Computed values

SnGe (P-6m2), +1.5% uniaxial strain along [0001] / optB86b-vdW / DOS near EF (about ±0.2 eV): 0.063 states/eV per atom
HfWCS (P-6m2, No. 187) / vdW-DF2 / calculated band gap Eg: 0.00 eV
RbIrF6 (R-3m, No. 166) / GGA-PBEsol / calculated band gap Eg: 0.00 eV
YNbN2 (P63/mmc, No. 194), (0001) biaxial strain, ε∥ = +4.5%, ε⊥ = 0 / GGA-PBEsol / calculated lowest direct band-gap energy E_dir: 0.339 eV
Ga2SeTe2 (Imm2, No. 44) / HLE17 / calculated lowest direct band-gap energy E_dir: 1.396 eV; vs experimental value: Ga2SeTe2 (defect zincblende with ordered vacancy planes, F-43m): band gap 1.22 eV (optical transmission and reflectance)
SrPbZn2O2S2 (P3m1) / r2SCAN+rVV10 / calculated band gap Eg: 2.71 eV
Ba2MgCrO6 (Fm-3m) / OFR2 / electron band mass: 1.02 m_0
Sr2BiSb2 (Immm, No. 71) / MACE-MPA-0 (machine-learned potential) / min. optical phonon freq. at Γ (imag. as negative): 53.34 cm-1
TiWC (I41md, No. 109) / r²SCAN / DOS near EF (about ±0.4 eV): 0.390 states/eV per atom
CuInTeS (Cc, No. 9) / optB88-vdW (remark: doubtful: it includes the strain energy of another functional's geometry) / formation energy per atom: -0.37 eV atom⁻¹
wurtzite BP, +1.6% strain along [11-20], no Poisson relaxation / r²SCAN / min. optical phonon freq. at Γ (imag. as negative): 223.3 cm-1
NbMo2 (Fd-3m, No. 227) / SevenNet-l3i5 (machine-learned potential) / min. optical phonon freq. at Γ (imag. as negative): 107.3 cm-1